Simulation summary

formula & symmetry & case & lab value & functional & remark & result \\
\hline
Ge2LaS8Sc8 & No. 10 & - & - & DFT-r2SCAN & - & volume 20.6 Å³/atom \\
Al13Fe3 & No. 161 & - & - & DFT-r2SCAN & - & bulk modulus 127 GPa \\
In7Ir8K15O30 & No. 12 & - & - & DFT-r2SCAN & - & energy above competing phases 43 meV/atom \\
K3La(O2)3 & P213 & (111) surface & - & DFT-r2SCAN & may be polar & surface energy 0.54 J/m2 \\
Al7O48RuSi16 & No. 1 & - & - & r2SCAN+rVV10 & - & density 2.91 g/cm³; energy above competing phases 78 meV/atom; cohesive energy 6.26 eV/atom \\
O3RbTc & No. 221 & - & - & r2SCAN+rVV10 & - & formation energy -1.76 eV/atom \\
Li2Ni23O24 & No. 10 & - & - & r2SCANh & - & calculated band gap 3.85 eV \\
O3SrTi & No. 148 & - & O3SrTi (perovskite, Pm-3m): band gap 3.25 eV (ellipsometry) & r2SCAN+U+rVV10 & - & calculated band gap 4.24 eV \\
B3As2P & Cc & - & - & DFT-r2SCAN & - & density 4.55 g/cm³; energy above competing phases 27 meV/atom; cohesive energy 4.82 eV/atom \\
La4NbO12VZn2 & No. 2 & - & - & DFT-r2SCAN & - & density 6.69 g/cm³; energy above competing phases 25 meV/atom; cohesive energy 6.27 eV/atom \\
P6Sn3Te2Zn5 & No. 217 & - & - & DFT-r2SCAN & - & density 4.88 g/cm³; energy above competing phases 12 meV/atom; cohesive energy 2.96 eV/atom \\
Cs2Ge5La4Se7Y2 & No. 1 & - & - & DFT-r2SCAN & - & bulk modulus 34 GPa \\
Cu3Ga3Se2Te4(310) surface & No. 5 & - & - & r2SCAN+rVV10 & - & surface energy 0.55 J/m2 \\
B2S3(0001) surface & No. 188 & - & - & r2SCAN+rVV10 & - & ionization energy 6.56 eV \\
Ba2IrO6Ta(111) surface & No. 225 & - & - & DFT-r2SCAN & - & surface energy 1.48 J/m2 \\
Bi2O2S & No. 58 & - & - & r2SCAN+rVV10 & - & net magnetic moment 0.00 μB/atom \\
InO6Sc3 & No. 206 & - & - & DFT-r2SCAN & - & density 4.70 g/cm³; energy above competing phases 21 meV/atom; cohesive energy 6.49 eV/atom \\
Hf2O6Zr & No. 136 & He in an interstitial position & - & DFT-r2SCAN & - & binding energy of one added He atom -1.46 eV; volume that one added He atom takes up 1.4 Å³; change of the cell's net moment with one He atom added 0.00 μB \\
AsGeHf2S4 & No. 164 & - & - & DFT-HSE06 & - & calculated least direct gap 1.60 eV; calculated band gap with spin-orbit coupling 0.70 eV; density 5.05 g/cm³; energy above competing phases 14 meV/atom \\
BaCu2O4 & No. 74 & - & - & r2SCAN+U & - & volume 15.7 Å³/atom \\
Au6KSb2 & No. 123 & - & - & DFT-r2SCAN & - & volume 23.4 Å³/atom \\
Ag14Eu2Pd3(11-20) surface & No. 166 & - & - & DFT-r2SCAN & - & surface energy 0.98 J/m2 \\
IrO6Ti2 & No. 136 & neutral O monovacancy & - & DFT-PBEsol & - & change of the net moment by a vacancy 0.77 μB \\
Sc3TaC3 & R3m & - & - & r2SCAN+rVV10 & the magnetic order is undecided & net magnetic moment 0.06 μB/atom \\